First-principles data

DFT-PBEsol run on zinc-blende cadmium(II) selenide in F-43m, +0.8% biaxial strain in the (001) plane finished: atomic volume = 28.4 Å^3/atom [experiment: unstrained CdSe (P63mc): volume 28.05 Å³/atom (diffraction)]